Computed values

rhombohedral Cl₂Li₅N in No. 166, oxygen on the nitrogen site, 1 out of 4 by MACE-MPA-0 (machine-learned potential) -> substitution energy -3.59 eV
monoclinic BaSSe (0 1 0) in No. 9, 7.2 Å thick by HSE06@PBE -> calculated smallest direct gap 2.076 eV
trigonal Mn₂P₂Sr (112̄0) in No. 164, 7.5 Å thick by DFT (PBEsol) -> net magnetic moment 0.85 μB per atom
orthorhombic MoRuSi₂ in No. 25 by AM05 (remark: doubtful: it includes the strain energy of another functional's geometry) -> energy of mixing from RuSi and MoSi in the P-6m2 structure -38.13 meV/atom
cubic Fe₃Si (1 1 1) in No. 221, 4.1 Å thick by DFT (PBE) -> work function 4.79 eV
Nb5MoN6 in P-6m2, Bi substituting for Nb (site 3 of 3), 20% Bi by DFT (PBEsol) -> density of states within about 0.4 eV of the Fermi level 0.421 states/eV per atom
tetragonal C₃ScZr₂ (0 0 1) in No. 139, 13.8 Å thick by DFT-LDA -> calculated band gap 0.00 eV
CdS, (110) surface slab, ~10 Å thick by DFT (PBEsol) -> calculated band gap 1.55 eV
monoclinic S₄SnTi in No. 10 by DFT-LDA -> density of states within about 0.2 eV of the Fermi level 0.188 states/eV per atom
LiInSe2 in Pna21, neutral In vacancy, 32-atom cell by DFT (PBE) -> net spin moment of the cell 1 μB, largest spin moment on one atom 0.182 μB
rhombohedral LiS₂Y in No. 166, neutral sulfur vacancy, 28-atom simulation cell, with respect to the elemental phases by DFT (PBEsol) -> formation energy 4.59 eV
RuNiAl6 in P-6m2 by DFT (PBE) (remark: doubtful: it includes the strain energy of another functional's geometry) -> formation energy -0.40 eV per atom
tetragonal Al₃In in No. 139, lead on the aluminum site (site 2 of 2), 1 out of 24 by DFT (PBE) -> density of states within about 0.4 eV of the Fermi level 0.445 states/eV per atom
cubic Be₄Se₃Te in No. 215 by PW91 (remark: doubtful: it includes the strain energy of another functional's geometry) -> energy of mixing from BeTe and BeSe in the F-43m structure 31.25 meV/atom
tetragonal C₂HfZr in No. 123, neutral zirconium antisite on the hafnium site, supercell of 32 atoms by DFT (PBEsol) -> density of states within about 0.4 eV of the Fermi level 0.150 states/eV per atom
monoclinic C₃NbTa₅ in No. 8 by MACE-MPA-0 (machine-learned potential) -> volume 13.9 Å³ per atom
hexagonal Mo₃S₈V in No. 187, bromine on the sulfur site (site 2 of 4), x_Br = 4.17% by PBE+D3(BJ) -> lattice constant a 3.150 Å, lattice constant c 24.06 Å, mean distance from the doped site to its 3 nearest neighbours 2.529 Å, change in volume per atom 0.983 %
stishovite (SiO2) in P42/mnm, neutral O vacancy, 24-atom cell, Si-rich by PBEsol+D3(BJ) (remark: doubtful: it includes the strain energy of another functional's geometry) -> formation energy 2.42 eV
trigonal CMoN₃TaW₂ in No. 156 by DFT (PBE) -> formation energy -0.42 eV per atom
hexagonal GeSi (101̄0) in No. 186, 6.8 Å thick hydrogen-passivated film by r2SCAN meta-GGA -> electron affinity 3.46 eV
rhombohedral Bi₂GeTe₄ in No. 166 by rev-vdW-DF2 -> calculated widest gap near the Fermi level 0.507 eV, calculated gap between filled and empty levels 0.507 eV [measured: band gap = 0.2 eV]
zincblende GaSb, silicon on the gallium site, x_Si = 12.5% by DFT (PBE) -> lattice constant a 6.232 Å, mean distance from the doped site to its 4 nearest neighbours 2.695 Å, change in volume per atom 0.822 %
cubic NbRu₂Ti in No. 225, iron on the ruthenium site, 1 out of 16 by DFT-LDA (remark: doubtful) -> density of states within about 0.4 eV of the Fermi level 0.816 states/eV per atom, spin polarisation near the Fermi level 8.29 %
trigonal B₂NP (112̄0) in No. 156, 8.6 Å thick by HSE06 hybrid DFT -> electron affinity 3.48 eV
monoclinic NbP₄Ta in No. 8 by DFT (PBEsol) -> lattice constant a 8.822 Å, lattice constant b 3.245 Å, lattice constant c 7.479 Å, density 7.061 g/cm³, mean distance to the nearest neighbour 2.446 Å, β of the conventional cell 119.1 °
tetragonal CdCuTh₄ in No. 97 by r2SCAN meta-GGA -> density 11.07 g/cm³, mean distance to the nearest neighbour 3.080 Å, mean distance from Cu to its 10 nearest neighbours 3.140 Å, mean distance from Cd to its 10 nearest neighbours 3.140 Å
O₂V, (100) surface slab, ~9 Å thick by DFT (PBEsol) -> work function 5.87 eV
orthorhombic CoF₄Na in No. 65 by r2SCAN meta-GGA -> largest spin moment on one atom 3.224 μB
Ga3AlIn2Sb6 in Cm by r2SCAN meta-GGA -> formation energy 0.04 eV per atom
rhombohedral MgS₂ in No. 166 by HSE06 hybrid DFT -> calculated band gap 2.13 eV
monoclinic GaInSe₂ in No. 8 by PET-OMAD-S+D3(BJ) (machine-learned potential) -> formation energy -0.45 eV per atom
C40 Si₂V by PET-OMat-S (machine-learned potential) -> formation energy -0.48 eV per atom [measured: formation enthalpy = -122 kJ/mol (298 K, Knudsen effusion mass spectrometry)]